First-principles data

* MoAs₂ (space group C2/m), C2 before optimization: r2SCAN (remark: without LO-TO splitting) highest optical phonon frequency at Γ 303 cm-1
* PbSi3 (space group C2/m), on the lattice of GeSi3: PBEsol (remark: without LO-TO splitting) highest optical phonon frequency at Γ 593 cm-1
* GaIn₃Y₄Se₂ (space group Pm), uniaxial strain ∥ [010]: +0.8%: PET-OMat-S (machine-learned potential) (remark: without LO-TO splitting) highest optical phonon frequency at Γ 218 cm-1
* CuNiRu (space group P4mm), in the unit cell of CoNiCu: r2SCAN (remark: without LO-TO splitting) highest optical phonon frequency at Γ 334 cm-1
* beta-CdAg₂I₄ (space group I4̄2m), under biaxial strain of -1.2% in the (100) plane: HSE06 (remark: without LO-TO splitting) highest optical phonon frequency at Γ 141 cm-1
* L12 NbRu3 (space group Pm-3m), +2% uniaxial strain along [001]: PET-OMAD-S (machine-learned potential) (remark: without LO-TO splitting) highest optical phonon frequency at Γ 214 cm-1
* GaCu₂Ir (space group P4/mmm): PBEsol (remark: doubtful: differences from other cells or methods may come from unequal k-meshes, smearings or other settings; without LO-TO splitting) highest optical phonon frequency at Γ 240 cm-1
* CoZn₂MnSe₄ (space group P4̄2m), uniaxially strained by +1.5% along [001], zero transverse strain: PBEsol (remark: doubtful; without LO-TO splitting) highest optical phonon frequency at Γ 270 cm-1
* GaTiSi (space group Cmcm), uniaxially strained by +1.6% along [010], zero transverse strain: PBEsol (remark: without LO-TO splitting) highest optical phonon frequency at Γ 397 cm-1
* SnSi₆C (space group Pm), under biaxial strain of -2.25% in the (100) plane: PBEsol (remark: without LO-TO splitting) highest optical phonon frequency at Γ 751 cm-1
* zinc blende ZnO, uniaxial strain ∥ [110]: -2.4%: LDA (remark: without LO-TO splitting) highest optical phonon frequency at Γ 420 cm-1; vs measured: ZnO (P63mc): highest zone-centre phonon = 552 cm⁻¹ (the silent B1 mode, at 10 K, by inelastic neutron scattering, on a single crystal)
* HBr phase III (space group Cmc21), at 1.5 GPa: rVV10 (remark: without LO-TO splitting) highest optical phonon frequency at Γ 2134 cm-1
* LaSbO₄ (space group I4₁/a): r2SCAN+D3(BJ)-ATM (remark: without LO-TO splitting) highest optical phonon frequency at Γ 742 cm-1
* AuK₂H₅ (space group I4mm): PBEsol (remark: without LO-TO splitting) highest optical phonon frequency at Γ 2029 cm-1
* Al4N2PAs (space group P3m1), on the lattice of Ga4N2PAs: PET-OMat-S (machine-learned potential) (remark: without LO-TO splitting) highest optical phonon frequency at Γ 662 cm-1
* Sc2ZrMg (space group Pmm2): PBEsol (remark: without LO-TO splitting) highest optical phonon frequency at Γ 242 cm-1